First-principles data

PbC2O4 in C2/c, on the lattice of SnC2O4 / HSE06 / computed E_gap 4.41 eV
TiNbGe in Pmmn / PET-OMAD-S (machine-learned potential) / compression modulus 141 GPa
stannite copper cadmium tin selenide / PET-OMAD-S+D3(BJ) (machine-learned potential) / Tr(κL)/3 at room temperature 3.711 W m-1 K-1 / lattice contribution to the thermal conductivity normal to the c axis at room temperature 3.991 W m-1 K-1 / c-axis phonon thermal conductivity κph at room temperature 3.151 W m-1 K-1 / directionally averaged lattice thermal conductivity at room temperature without isotope scattering 3.749 W m-1 K-1 [expt.: thermal conductivity 1.01 W/(m K) (stannite, 298 K), thermal conductivity 2.9 W/(m K) (polycrystal, 295 K, laser flash)]
Hf2TiRu3Al6 in Imm2 / PET-MAD-S 1.6 (machine-learned potential) / compression modulus 162 GPa
AlYLaAg in F-43m, No. 216 / PBEsol / lowest optical phonon frequency at Γ (imaginary shown as negative) 63.45 cm⁻¹
Co3TaTi4 in P4/mmm, No. 123 / SG4 / density of states within about 0.2 eV of the Fermi energy 1.036 states/eV per atom
ZnAgSrSi2 in I-4m2, No. 119 / HSE06 / density of states within about 0.2 eV of the Fermi energy 0.177 states/eV per atom / arithmetic mean of the Voigt and Reuss shear moduli 52.53 GPa / Young's modulus (Voigt–Reuss–Hill average) 126.4 GPa / elastic tensor component C11 134.8 GPa / elastic tensor component C12 30.29 GPa / elastic tensor component C13 41.49 GPa
In2SeS in R3m / rev-vdW-DF2 / electron band mass 0.10 m_e